DFT results

antiperovskite Rb₃OBr / MACE-MPA-0 (machine-learned potential) / volume: 34 Å³/atom
tetragonal PtAu in P4/mmm, No. 123 / PW91 / volume: 17 Å³/atom
rock-salt sodium fluoride in Fm3̄m, No. 225 / r2SCAN+D4 / volume: 12 Å³/atom; vs measured: volume 12.49 Å³/atom (341 K, diffraction)
tetragonal CuSn₃O₄ in I4mm, No. 107 / DFT (LDA) / volume: 16 Å³/atom
GeSiO4 in P21 / DFT-PBEsol / volume: 15 Å³/atom
triclinic ZnCdSn₂As₂P₂ in P1, No. 1 / DFT-PBEsol / volume: 25 Å³/atom
rock-salt GeSe in Fm-3m / DFT (LDA) / volume: 21 Å³/atom; vs measured: GeSe (Pnma): volume 22.91 Å³/atom (diffraction)
TiPtSe3Te in Pm / r2SCAN+D3(BJ) / volume: 23 Å³/atom
indium monoarsenide (InAs) / DFT (r2SCAN) / volume: 28 Å³/atom; vs measured: volume 27.79 Å³/atom (diffraction)
CdHgBe2S4 in P3m1 / DFT-PBEsol / volume: 19 Å³/atom
monoclinic MgCdZn₃O₅ in Cm, No. 8 / DFT-PBEsol / volume: 13 Å³/atom
orthorhombic Ga₃AsN₂ in Cmc2₁, No. 36 / DFT (LDA) / volume: 14 Å³/atom
monoclinic As₂SSe₂ in Cm, No. 8 / MACE-MPA-0+D3(BJ) (machine-learned potential) / volume: 24 Å³/atom
cubic trinickel silicide (Ni₃Si) in Pm3̄m, No. 221 / PET-MAD-S 1.6 (machine-learned potential) / volume: 10 Å³/atom
tetragonal Cd₂ZnS₃ in I4̄m2, No. 119 / PET-MAD-S 1.6+D3(BJ) (machine-learned potential) / volume: 23 Å³/atom
monoclinic Bi₂InSbTe₄Se₂ in Cm, No. 8 / PET-OMat-S+D3(BJ) (machine-learned potential) / volume: 30 Å³/atom
ZrSe2 in P-3m1 / DFT (LDA) / volume: 23 Å³/atom
MgCdS2 in P3m1 / DFT (r2SCAN) / volume: 24 Å³/atom
Y2Sc2HfZrO10 in Cm / DFT (r2SCAN) / volume: 15 Å³/atom
monoclinic Sc₄AlInN₆ in C2/m, No. 12 / DFT-PBE / volume: 11 Å³/atom
SnSSe in Imma / DFT (r2SCAN) / volume: 25 Å³/atom
defect chalcopyrite zinc selenogallate / MACE-MPA-0 (machine-learned potential) / volume: 25 Å³/atom
orthorhombic SrPbZrTiO₆ in Pmm2, No. 25 / DFT-PBE / volume: 14 Å³/atom
3C-carborundum / DFT (LDA) / volume: 10 Å³/atom; vs measured: volume 10.35 Å³/atom (diffraction)